| formula | space group | system | theory | remark | result | experimental value |
|---|---|---|---|---|---|---|
| (111) CuSn2 surface | Fm-3m, no. 225 | slab thickness = 11.1 Å | HSEsol | doubtful | DOS near EF (about ±0.2 eV) 0.428 states/eV per atom | - |
| CaPd2Sn | - | film with its surfaces parallel to the (001) planes, ca. 11 Å thick, in the ordered crystal's own setting, outermost Ca sites occupied by Sr | DFT-LDA | - | DOS near EF (about ±0.2 eV) 0.397 states/eV per atom | - |
| (10-10) CaCuIn surface | P-62m, no. 189 | slab thickness = 19.1 Å | r2SCAN+SOC | doubtful | DOS near EF (about ±0.2 eV) 0.515 states/eV per atom | - |
| (110) MnRh5In4 surface | P4/mmm, no. 123 | slab thickness = 6.7 Å | HSE06 hybrid DFT | - | DOS near EF (about ±0.2 eV) 0.297 states/eV per atom; spin polarization ratio near the Fermi energy -0.73 %; maximum site-projected spin moment 4.341 μB | - |
| (110) Ta2NbMo3 surface | P4/mmm, no. 123 | slab thickness = 4.5 Å | r2SCAN meta-GGA | - | DOS near EF (about ±0.2 eV) 1.210 states/eV per atom | - |
| (0001) Sc2Ni6Si surface | P-3m1, no. 164 | slab thickness = 15.9 Å | r2SCAN meta-GGA | - | DOS near EF (about ±0.2 eV) 0.455 states/eV per atom | - |
| W2RuNi2Si4 | P3m1 | (11-20) surface, 3.9 Å film | HISS | doubtful: the average over energy may be far from the value at the Fermi level itself, and can even change the other way | DOS near EF (about ±0.2 eV) 0.315 states/eV per atom | - |
| TiPtAuCu | I-4m2 | (100) surface, 9.7 Å film | HSE06 hybrid DFT | - | DOS near EF (about ±0.2 eV) 0.463 states/eV per atom | - |
| (010) WHg2TlF6 surface | Immm, no. 71 | slab thickness = 7.8 Å | HISS | - | DOS near EF (about ±0.2 eV) 0.559 states/eV per atom | - |
| Nb2Se | P4/nmm | sheet, 2 layers | DFT-LDA | - | DOS near EF (about ±0.2 eV) 0.673 states/eV per atom | - |
| Sr2RhGa6 | P-3m1 | (10-10) surface, 15.6 Å film | DFT (PBEsol) | - | DOS near EF (about ±0.2 eV) 0.454 states/eV per atom | - |
| Hf2Rh6C | Fm-3m, no. 225 | - | HSE12 | - | DOS near EF (about ±0.2 eV) 0.491 states/eV per atom | - |
| LaIrRhSb2 | P4/nmm, no. 129 | - | HLE17 | - | DOS near EF (about ±0.2 eV) 1.011 states/eV per atom | - |
| (100) YCo2P2 surface | P4/nmm, no. 129 | slab thickness = 3.9 Å | r2SCAN meta-GGA | - | DOS near EF (about ±0.2 eV) 0.528 states/eV per atom; maximum site-projected spin moment 1.444 μB | - |
| Sn5BiSb4 | I4/mmm, no. 139 | - | DFT-LDA | - | DOS near EF (about ±0.2 eV) 0.571 states/eV per atom | - |
| Cu2Sn3 | - | film with its surfaces parallel to the (0001) planes, ~13 Å thick, outermost Sn replaced by In | PBEsol+SOC | doubtful | DOS near EF (about ±0.2 eV) 0.427 states/eV per atom | - |
| Ba2Ag2CoO2Se2 | I4/mmm, no. 139 | - | DFT-LDA | - | DOS near EF (about ±0.2 eV) 0.506 states/eV per atom; spin polarization ratio near the Fermi energy -82.40 %; maximum site-projected spin moment 1.949 μB | ordered moment 3.97 μB (for Co, 5 K, powder neutron diffraction) |
| (11-20) PtFeO2 surface | R-3m, no. 166 | slab thickness = 5.6 Å | DFT (PBEsol) | - | DOS near EF (about ±0.2 eV) 0.688 states/eV per atom; spin polarization ratio near the Fermi energy -27.19 %; maximum site-projected spin moment 2.863 μB | - |
| (11-20) SrAu6Ge surface | R-3m, no. 166 | slab thickness = 17.1 Å | DFT-LDA | - | DOS near EF (about ±0.2 eV) 0.288 states/eV per atom | - |
| (100) Ta3Ni4 surface | I4/mmm, no. 139 | slab thickness = 7.8 Å | vdW-DF-C09 | - | DOS near EF (about ±0.2 eV) 0.934 states/eV per atom | - |
| Mg3RhCu2 | P4/mmm, no. 123 | - | HSE06 hybrid DFT | - | DOS near EF (about ±0.2 eV) 0.271 states/eV per atom | - |
| Hf3Pt2PdZnIn2 | - | film with its surfaces parallel to the (010) planes, ~13 Å slab cut parallel to {10-10} of the hexagonal parent structure, with Al occupying the outermost In sites | HSE06 hybrid DFT | - | DOS near EF (about ±0.2 eV) 0.446 states/eV per atom | - |
| (110) TaRu surface | Cmmm, no. 65 | slab thickness = 9.0 Å | v2-sregTM | - | DOS near EF (about ±0.2 eV) 0.593 states/eV per atom | - |
| (101) Ag2In2Sn surface | P4/mbm, no. 127 | slab thickness = 9.1 Å | MVS | doubtful | DOS near EF (about ±0.2 eV) 0.352 states/eV per atom | - |